TiSe in Pnma by PET-OMat-S (machine-learned potential) => volume 17.6 Å³ per atom [observed: volume = 17.56 Å³/atom (diffraction)]
HfGeSi4C6 in P3m1, (1,1) superlattice by PET-OMat-S (machine-learned potential) => volume 11.7 Å³ per atom
wurtzite AlN by WC => volume 10.5 Å³ per atom [observed: volume = 10.43 Å³/atom (diffraction)]
InAl3As2P2 in Amm2, 3 + 3 superlattice by DFT-PBEsol => volume 22.8 Å³ per atom
CaMgSi in Pnma by PET-OMat-S+D3(BJ) (machine-learned potential) => volume 21.8 Å³ per atom [observed: volume = 22.68 Å³/atom (100 K, diffraction)]
Cd2Sn2SSe2Te in Pmm2, (4,4) superlattice by DFT (LDA) => volume 24.3 Å³ per atom
Sn2Si3Ge3 in Pm, (1,1) superlattice by GFN1-xTB (tight binding) => volume 25.1 Å³ per atom
HfZrCN in Pm, (2,2) superlattice by DFT-PBEsol => volume 12.1 Å³ per atom
GdScO3 in P-3m1, (2,2) superlattice by DFT-PBE => volume 12.8 Å³ per atom [observed: GdScO3 (Pnma): volume = 12.47 Å³/atom (diffraction)]
Ti2MoWSe2S2 in P3m1, (2,2) superlattice by PET-OMAD-S (machine-learned potential) => volume 15.0 Å³ per atom
MoN in P63/mmc by PET-OMat-S (machine-learned potential) => volume 10.1 Å³ per atom [observed: MoN (P63mc): volume = 10.01 Å³/atom (diffraction)]
In2GaAlAs2P2 in Cm, (2,2) superlattice by DFT-PBEsol => volume 24.0 Å³ per atom
ScGaO3 in R3c by DFT-PBEsol => volume 10.6 Å³ per atom
Na2Ag2TeSe in P4mm, (1,1) superlattice by DFT-PBE => volume 24.3 Å³ per atom
YHO2 in P21/m by DFT-r2SCAN => volume 11.0 Å³ per atom
Y2Au2SnGe in P3m1, (1,1) superlattice by PET-OMat-S (machine-learned potential) => volume 22.6 Å³ per atom
IrPt in P-6m2, (3,3) superlattice by DFT-PBE => volume 15.1 Å³ per atom
Ga2AlBP4 in Pm by RPBE => volume 19.0 Å³ per atom
Pt2NiPdSi4 in Pm, (2,2) superlattice by DFT-PBE => volume 14.5 Å³ per atom
Pd4SnPbGe2 in P21, 2 + 2 superlattice by DFT (LDA) => volume 17.4 Å³ per atom
orthorhombic CaCl2 in Pnnm by DFT (LDA) => volume 25.8 Å³ per atom [observed: volume = 28.09 Å³/atom (diffraction)]
K2AgP in Cmcm by DFT-PBE => volume 29.0 Å³ per atom [observed: volume = 28.14 Å³/atom (diffraction)]
SnPbSeS in P4/mmm by DFT-r2SCAN => volume 27.0 Å³ per atom
NbP in I41md by DFT-PBEsol => volume 15.5 Å³ per atom
Ti2CoCu in P4/nmm by PET-OMat-S (machine-learned potential) => volume 13.9 Å³ per atom
BiRuO3 in R3c by SevenNet-0 (machine-learned potential) (remark: doubtful: it relaxed to a cell whose proportions differ from the given one's by over 8%) => volume 13.1 Å³ per atom
BiScO3 in R3c by SevenNet-0 (machine-learned potential) => volume 14.1 Å³ per atom [observed: BiScO3 (C2): volume = 13.73 Å³/atom (diffraction)]
η-AuSn4 in Ccce by PET-OMAD-S (machine-learned potential) => volume 24.8 Å³ per atom [observed: AuSn4 (Aea2): volume = 24.84 Å³/atom (diffraction)]
NiPd in P-6m2, 3 + 3 superlattice by DFT-PBE => volume 13.4 Å³ per atom
Cd2SeTe in P-4m2 by Stillinger-Weber (force field) => volume 30.7 Å³ per atom
HfSTe in C2/m by rev-vdW-DF2 => volume 26.6 Å³ per atom
HfTiCN in P3m1 by PET-OMat-S (machine-learned potential) => volume 11.1 Å³ per atom